| compound | symmetry | case | measured | theory | energy of formation [eV/atom] |
|---|---|---|---|---|---|
| Cs2Rh3Nb3Te12 | Pm | - | - | r2SCAN+rVV10 | -0.62 |
| trigonal RbAgTiF$_6$ (rubidium silver titanium fluoride) | P312 | - | - | r2SCAN meta-GGA | -3.04 |
| BaNb2O6 | P63/m | - | - | r2SCAN meta-GGA | -3.11 |
| cubic Rb$_2$OsTaO$_6$ (rubidium osmium tantalum oxide) | Fm$\bar{3}$m | - | - | r2SCAN meta-GGA | -2.09 |
| tetragonal Mn$_3$Fe$_5$As$_4$ (manganese iron arsenide) | P4mm | - | - | r2SCAN meta-GGA | -0.22 |
| cubic intermetallic LuAg$_2$Al | Fm$\bar{3}$m | - | - | r2SCAN meta-GGA | -0.31 |
| TaMnSi | P-62m | no spin | - | GGA-PBE | -0.52 |
| RbK2AuSi4 | Pmmn | - | - | r2SCAN+rVV10 | -0.20 |
| cubic intermetallic Li$_2$PtGa | F$\bar{4}$3m | - | - | r2SCAN meta-GGA | -0.69 |
| trigonal Cs$_3$Lu$_2$Br$_9$ (cesium lutetium bromide) | P$\bar{3}$m1 | - | - | r2SCAN+rVV10 | -2.12 |
| HfNi | Pnma | - | HfNi (Cmcm): formation enthalpy = -96.7 kJ/mol (by direct synthesis calorimetry) | r2SCAN meta-GGA | -0.49 |
| cubic magnesium hexafluorozirconate | Fm$\bar{3}$m | - | - | r2SCAN+rVV10 | -3.98 |
| monoclinic MnPdAs (manganese palladium arsenide) | P2$_1$/m | - | - | r2SCAN meta-GGA | -0.35 |
| hexagonal perovskite Ba$_3$CaRu$_2$O$_9$ | - | - | - | r2SCAN meta-GGA | -2.38 |
| Mn3Pd7O20 | P2/m | - | - | r2SCAN+U | -0.90 |
| orthorhombic intermetallic Sc$_2$RhAl$_3$ | Cmcm | - | - | r2SCAN meta-GGA | -0.79 |